Calculated properties

Within DFT (r2SCAN), Ni2InSn2 [P3m1] is found to have an E_f of -0.1 eV/atom.

Within hybrid DFT (HSE06), Ag2GeS3 [No. 36] (+1.6% biaxial strain in the (100) plane) is found to have a calculated minimum vertical band gap of 1.856 eV, a strain energy per atom of 2.750 meV per atom and a direction-averaged in-plane stress σip (positive for tension) of 1.265 GPa. Experimentally, unstrained Ag2GeS3 (Cmc21) has a smallest direct gap of 2.13 eV (powder, UV-vis diffuse reflectance).

Within DFT (r2SCAN), YNiIn [P63/mmc] is found to have an atomic volume of 21 Å³/atom.

WSi [No. 198] was studied in HSEsol, where its average DOS within approximately ±0.2 eV of the Fermi level equals 0.392 states/eV per atom.

AgAu5P [No. 123] (on the lattice of MgAu5P) was studied in DFT (r2SCAN), where its average DOS within approximately ±0.2 eV of the Fermi level equals 0.328 states/eV per atom.

SrIrFe [No. 74] was studied in DFT (PBEsol) (remark: without LO-TO splitting), where its highest optical phonon frequency at Γ equals 206 cm⁻¹.

Mn2FeCoNi2 [No. 156] (+1.5% shear strain between [11-20] and [1-100]) was studied in MEAM (force field), where its strain energy per atom equals 0.503 meV per atom and its σ_shear equals 0.918 GPa.

Within DFT (LDA), CuCo3Al2 [No. 123] is found to have an atomic volume of 11 Å³/atom.